Computed values

1. NiZnSe2 (space group No. 166), under biaxial strain of -1.6% in the (0001) plane: r2SCAN density of states within about 0.2 eV of the Fermi level 0.615 states/eV per atom, mean Fermi velocity 4.965 10⁵ m/s, energy relative to the unstrained cell 4.267 meV/atom, mean in-plane stress, positive in tension -2.628 GPa
2. MgSn5O6 (space group Cm): r2SCAN+D3(BJ) lattice constant a 10.81 Å, lattice constant b 5.372 Å, lattice constant c 7.169 Å, density 5.819 g/cm³, mean distance to the nearest neighbour 2.110 Å, β of the conventional cell 101.9 °
3. NaCoCl3 (space group No. 63), under biaxial strain of +0.8% in the (001) plane: PBEsol magnetic moment 0.60 μB/atom
4. orthorhombic GeS (space group No. 62), +3.6% equibiaxial strain in (100), other strain components zero: rev-vdW-DF2 mean distance to the nearest neighbour 2.450 Å, shortest distance from S to its first shell of neighbours 2.450 Å, longest distance from S to its first shell of neighbours 2.502 Å
5. NbMo2 (space group P-3m1), +3% shear strain between [1-100] and [0001]: PET-OMat-S (machine-learned potential) lowest optical phonon at the zone centre (negative if imaginary) 195.4 cm⁻¹
6. BaSnF6 (space group No. 148): mBJ theoretical band gap 7.78 eV
7. ordered W0.25Mo0.75Se0.25Te1.75 (space group No. 156), under biaxial strain of +1.5% in the (0001) plane: rVV10 energy relative to the unstrained cell 5.071 meV/atom, mean in-plane stress, positive in tension 2.048 GPa
8. CdZn5SeTe5 (space group P3m1): HSE06@PBE theoretical band gap 1.21 eV
9. ordered Hf0.5Zr0.5GeO4 (space group No. 3), under biaxial strain of -1% in the (100) plane: PET-MAD-S 1.6 (machine-learned potential) energy relative to the unstrained cell 1.656 meV/atom, mean in-plane stress, positive in tension -2.225 GPa
10. SiPb (space group No. 186): r2SCAN (remark: doubtful) density of states within about 0.2 eV of the Fermi level 0.043 states/eV per atom
11. Sn3SSe4Te (space group No. 156): r2SCAN density of states within about 0.2 eV of the Fermi level 0.149 states/eV per atom
12. Mg2CdCaS4 (space group No. 8): PBEsol formation energy -1.31 eV/atom
13. SnGeO2 (space group P4/nmm): rev-vdW-DF2 (remark: without LO-TO splitting) highest zone-center phonon 523 cm-1
14. ordered PbZr0.5Ti0.5O3 (space group No. 38): r2SCAN (remark: doubtful) electron effective mass 1.09 m_e
15. Rh6PtNi (space group No. 187): PBEsol magnetic moment 0.33 μB/atom
16. antiperovskite La3InN: r2SCAN (remark: without LO-TO splitting) highest zone-center phonon 294 cm-1
17. Cu2O (space group No. 224), +1.5% equibiaxial strain in (001), other strain components zero: PET-OMat-S (machine-learned potential) energy relative to the unstrained cell 3.675 meV/atom, mean in-plane stress, positive in tension 3.010 GPa
18. B6N5As (space group No. 187): GFN1-xTB (tight binding) (remark: doubtful: it relaxed to a cell whose proportions differ from the given one's by over 8%) lowest optical phonon at the zone centre (negative if imaginary) -894.8 cm⁻¹
19. RbH8InN4 (space group No. 85), under biaxial strain of +1.5% in the (001) plane: PBEsol hole mass (harmonic mean over directions) 2.946 m_e, energy relative to the unstrained cell -0.158 meV/atom, mean in-plane stress, positive in tension 0.066 GPa
20. ordered Hg0.5Cd0.5Se (space group No. 156): MACE-MPA-0 (machine-learned potential) lowest optical phonon at the zone centre (negative if imaginary) 28.63 cm⁻¹
21. GeBi3InTe7 (space group P3m1), at 2 GPa: r2SCAN+rVV10 theoretical smallest direct gap 0.756 eV
22. TaWRh6 (space group No. 123): r2SCAN (remark: doubtful) density 14.24 g/cm³
23. lanarkite-type Pb2MoO5, uniaxial strain ∥ [010]: -1%: r2SCAN volume 17.4 Å³/atom [experiment: unstrained Pb2MoO5 (C2/m): volume 17.19 Å³/atom (293 K, diffraction)]
24. ordered In0.2Ga0.8P0.2As0.8 (space group No. 8): HSE06@PBE theoretical band gap 0.81 eV
25. ScBN2 (space group No. 156): PET-OMAD-S (machine-learned potential) volume 10.0 Å³/atom
26. rock salt GeSe (space group No. 225): PET-OMat-S (machine-learned potential) bulk modulus 48 GPa [experiment: GeSe (Pnma): bulk modulus 37.9 GPa]
27. PtNi3Ge4 (space group No. 123): RPBE formation energy -0.01 eV/atom
28. ZnO (space group No. 216), uniaxial strain ∥ [111]: +0.8%: PBE volume 12.4 Å³/atom [experiment: unstrained ZnO (P63mc): volume 11.90 Å³/atom (298 K, diffraction)]
29. Cs3YBr6 (space group No. 225), 3 GPa: r2SCAN (remark: doubtful) hole mass (harmonic mean over directions) 2.258 m_e
30. vacancy-ordered double perovskite Cs2SnCl6 (space group No. 225): HSE06@PBE theoretical band gap 4.04 eV [experiment: band gap 3.9 eV (vacancy-ordered double perovskite)]
31. MgLi2 (space group Fd-3m): PBEsol volume 19.8 Å³/atom
32. YScAlN3 (space group C2/m), at 3 GPa: PBE longest distance from Y to its first shell of neighbours 2.496 Å, change in volume -1.706 %